RbPb₂Cl₅ in P2₁/c, monoclinic was studied in HSE, where its volume per atom equals 29.7 Å^3/atom.

Within r2SCAN+rVV10, layered perovskite Sr₂TiO₄ (remark: the highest of several in any direction) is found to have a zone-centre longitudinal optic mode frequency of 742 cm^-1.

AlB2-type CrB₂ was studied in vdW-DF2, where its volume per atom equals 8.0 Å^3/atom. In experiments on it, the volume is 7.82 Å³/atom (diffraction).

Within r²SCAN, hcp Tb is found to have a volume per atom of 32.9 Å^3/atom. When it is measured, the volume is 32.13 Å³/atom (diffraction).

beta-GaS in P6₃/mmc, hexagonal was studied in r2SCANh, where its elastic modulus C33 equals 15.9 GPa, its elastic modulus C44 equals 4.8 GPa and its elastic modulus C66 equals 45.0 GPa. Experiment gives it a C33 of 35.8 GPa (β, single crystal, Brillouin scattering), a C44 of 9.8 GPa (Brillouin scattering by Polian et al.) and a C66 of 44.3 GPa (Brillouin scattering by Polian et al.).

Within r2SCAN+rVV10, Co₂MnGe in Fm3̄m, cubic is found to have an a-axis length of 5.668 Å. In the lab, it shows a = 5.76 Å (polycrystal, 295 K, X-ray diffraction).

Within B3LYP, marcasite-type FeSe2 in Pnnm is found to have an a-axis length of 4.857 Å, a cell length b of 5.909 Å and a length of lattice vector c of 3.694 Å. In the lab, it shows a = 4.804, b = 5.784, c = 3.586 Å (diffraction, on the paper's own axes).

Within revPBE, Eu₃Sb₄S₉ in Pnma, orthorhombic (remark: it relaxed far from the starting structure) is found to have an a-axis length of 16.754 Å, a cell length b of 4.069 Å and a length of lattice vector c of 24.864 Å. As measured, it has a = 16.495, b = 4.031, c = 23.843 Å (diffraction, on the paper's own axes).

chalcopyrite CuGaTe₂ in I4̄2d, tetragonal was studied in vdW-DF3-opt2, where its K_0 equals 51 GPa. When it is measured, the bulk modulus is 44 GPa (chalcopyrite).

CsLu₇S₁₁ in Cmce, orthorhombic (geometry optimized at the r²SCAN+rVV10 level) was studied in CAM-B3LYP, where its theoretical minimum direct band gap equals 5.66 eV.

YbVO₄ in I4₁/amd, tetragonal was studied in AM05, where its net spin moment equals 0.17 μ_B/atom.

NaSmP₂S₆ in P2₁/c, monoclinic (single point on the r2SCAN geometry) was studied in LC-ωPBE (remark: 4f levels left out), where its theoretical VBM–CBM gap equals 8.86 eV.

Within MACE-MPA-0 (a learned potential that was trained on PBE), at its own relaxed structure and not DFT's, C15 GdPt₂ is found to have a volume per atom of 19.2 Å^3/atom. In the lab, GdPt2 (Fd-3m) shows a volume of 18.54 Å³/atom (diffraction).

KVO3 in Pbcm was studied in r2SCAN+D3 (remark: of the electrons alone, at long wavelengths), where its refractive index (RI) equals 1.79 and its linear birefringence equals 0.124. As measured, it has a refractive index of 1.901 (at 589 nm, greatest principal value) and a size of the birefringence of 0.142.

Within revTPSS, Nb₂AlC MAX phase is found to have a volume per atom of 14.4 Å^3/atom.

Ba₄B₁₁O₂₀F in Cmc2₁, orthorhombic (single point on the r2SCAN geometry) was studied in HSE, where its theoretical minimum direct band gap equals 6.69 eV.

Cr7C3 in Pnma was studied in r2SCAN+D3, where its volume per atom equals 9.2 Å^3/atom. In the lab, it shows a volume of 9.63 Å³/atom (diffraction).

NaBaP₃O₉ in P2₁2₁2₁, orthorhombic was studied in HSE06+D3, where its theoretical VBM–CBM gap equals 7.63 eV.

Within B3LYP, orthorhombic CaSnO₃ is found to have a theoretical minimum direct band gap of 4.31 eV.

willemite (Zn₂SiO₄) was studied in DFT-LDA, where its a-axis length equals 13.795 Å and its length of lattice vector c equals 9.170 Å. Experiment gives Zn2SiO4 (R-3) a = 13.94, c = 9.31 Å (willemite).

Within MACE-MPA-0 (a learned potential that was trained on PBE), at its own relaxed structure and not DFT's, CdCl2-type NiCl₂ in R3̄m, rhombohedral is found to have a volume per atom of 23.8 Å^3/atom. Experiment gives NiCl2 (R-3m) a volume of 20.31 Å³/atom (diffraction).

Within rVV10, omega-WB₂ is found to have a G_iso of 218 GPa, a polycrystalline Young's modulus E of 532 GPa, an isotropic Poisson's ratio of 0.220, an elastic modulus C11 of 586 GPa, an elastic modulus C12 of 141 GPa and an elastic modulus C13 of 189 GPa.

Na₃AlF₆ in P2₁/c, monoclinic was studied in HSEsol, where its ε_inf equals 1.82.

Within r²SCAN, cubic SrF₂ is found to have a G_iso of 36.3 GPa, a polycrystalline Young's modulus E of 93.7 GPa, an isotropic Poisson's ratio of 0.293, an elastic modulus C11 of 129 GPa, an elastic modulus C12 of 48.5 GPa and an elastic modulus C13 of 48.5 GPa. Measurements on it find a shear modulus of 34.6 GPa (300 K, Hill average of single-crystal elastic constants), a Young's modulus of 89 GPa, a Poisson's ratio of 0.29, a C11 of 124 GPa and a C12 of 45 GPa.